Computed values

Formula	Symmetry	Case	Functional	Volume [Å³ per atom]	expt.
Nb4Mo3Co2	P-3m1	-	PET-OMat-S (machine-learned potential)	16	-
PdO2F2	P-1	+0.8% (100) biaxial strain	r2SCAN+D3(BJ)	12	-
Nb2TiTaC4	P3m1	-	HSE06 hybrid DFT	13	-
In2ZnN	Cmcm	under uniaxial strain of +1.5% in the [100] direction	DFT (PBEsol)	17	-
ordered Ba0.5Sr0.5Zn	R3m	-	MACE-MPA-0 (machine-learned potential)	37	-
tin monosulfide	P4/nmm	initial structure: P4/nmm	r2SCAN+rVV10	25	SnS (Pnma): volume 24.31 Å³/atom (diffraction)
Pb5Bi2O2	P4/mmm	-	MS-B86bl	27	-
ordered Cs0.25Rb0.75GdS2	R-3m	-	HSE12	29	-
Pt7Pb	Fm-3m	-2% (110) biaxial strain	DFT (PBEsol)	16	-
ordered Zr0.25Ti0.75Se3	Cm	under uniaxial strain of -1% in the [100] direction	GFN1-xTB (tight binding)	19	-
NbW	Cmmm	-	MACE-MPA-0 (machine-learned potential)	17	-
Ta3Pb	I-42m	-3% (110) biaxial strain	SevenNet-l3i5 (machine-learned potential)	20	-
Ag2CuPS4	Fmm2	-	HSE06 hybrid DFT	20	-
HfIr	P4/mmm	-	MACE-MPA-0 (machine-learned potential)	17	-
Mo2N	P-31m	-	DFT (PBEsol)	12	Mo2N (I41/amd): volume 11.76 Å³/atom (diffraction)
C30H36Br2N2O4	P-1	-	r2SCAN+D3(BJ)	9	volume 9.52 Å³/atom (153 K, diffraction)